{"compound": "monoclinic TbO(OH)", "method": "r2SCAN meta-GGA", "enthalpy of formation [eV per atom]": -2.88}
{"compound": "TiTa2Os4IrB2", "space_group": "P4/mbm, No. 127", "method": "DFT (PBE)", "enthalpy of formation [eV per atom]": -0.51}
{"compound": "Cd3GaSb3", "space_group": "P-6m2", "method": "r²SCAN+rVV10", "enthalpy of formation [eV per atom]": 0.14}
{"compound": "Rb4Sr(O2)3", "space_group": "P3, No. 143", "method": "r2SCAN meta-GGA", "enthalpy of formation [eV per atom]": -1.29}
{"compound": "LiNi3C", "space_group": "Pm-3m, No. 221", "method": "r2SCAN meta-GGA", "enthalpy of formation [eV per atom]": -0.03}
{"compound": "BaHF3", "space_group": "Pna2_1, No. 33", "method": "DFT (PBE)", "enthalpy of formation [eV per atom]": -2.99}
{"compound": "LiCrHfO4", "space_group": "Imma", "method": "r2SCAN meta-GGA", "enthalpy of formation [eV per atom]": -2.92}
{"compound": "Ni3PtH", "space_group": "Pm-3m, No. 221", "method": "r2SCAN meta-GGA", "enthalpy of formation [eV per atom]": -0.04}
{"compound": "Na2Rh3Se6", "space_group": "C2/m", "method": "r2SCAN meta-GGA", "enthalpy of formation [eV per atom]": -0.71}
{"compound": "Na2LiAuO2", "space_group": "Ibam, No. 72", "method": "HSE06+D3", "enthalpy of formation [eV per atom]": -1.20}
{"compound": "Na5Zr2F13", "space_group": "C2/m, No. 12", "method": "r2SCAN meta-GGA", "enthalpy of formation [eV per atom]": -3.59}
{"compound": "HfFeCo", "space_group": "Imma", "method": "r2SCAN meta-GGA", "enthalpy of formation [eV per atom]": -0.27}
{"compound": "NaAg2TaTe4", "space_group": "P-42m", "method": "r2SCAN meta-GGA", "enthalpy of formation [eV per atom]": -0.43}
{"compound": "Hf2MnFe", "space_group": "P4/mmm, No. 123", "method": "r2SCAN meta-GGA", "enthalpy of formation [eV per atom]": -0.07}
{"compound": "Cs3FeO3", "space_group": "C2/m, No. 12", "method": "r²SCAN+rVV10", "enthalpy of formation [eV per atom]": -1.62}
{"compound": "BaSi", "space_group": "Cmcm, No. 63", "lab value": "formation enthalpy = -0.519 eV per atom (give or take 0.03, by Knudsen effusion)", "method": "r²SCAN+rVV10", "enthalpy of formation [eV per atom]": -0.56}
{"compound": "V2Be2SiB", "space_group": "Cmcm, No. 63", "method": "r2SCAN meta-GGA", "enthalpy of formation [eV per atom]": -0.36}
{"compound": "Ca2FeOsO6", "space_group": "P2_1/m, No. 11", "method": "r2SCAN meta-GGA", "enthalpy of formation [eV per atom]": -2.22}
{"compound": "Cs2ThO3", "space_group": "C2/m, No. 12", "method": "r²SCAN+rVV10", "enthalpy of formation [eV per atom]": -2.74}
{"compound": "ThRe2Si2", "space_group": "I4/mmm, No. 139", "method": "r2SCAN meta-GGA", "enthalpy of formation [eV per atom]": -0.51}
{"compound": "Na3MoS3", "space_group": "C2/m, No. 12", "method": "r2SCAN meta-GGA", "enthalpy of formation [eV per atom]": -1.05}
{"compound": "Rb(ClO4)Ne", "space_group": "P63mc", "method": "r2SCAN meta-GGA", "enthalpy of formation [eV per atom]": -0.62}
{"compound": "CuTaS3", "space_group": "Cm, No. 8", "system": "no spin", "method": "r2SCAN meta-GGA", "enthalpy of formation [eV per atom]": -0.89}
{"compound": "Ba5Bi2O9Br2", "space_group": "R32, No. 155", "method": "DFT (PBEsol)", "enthalpy of formation [eV per atom]": -2.08}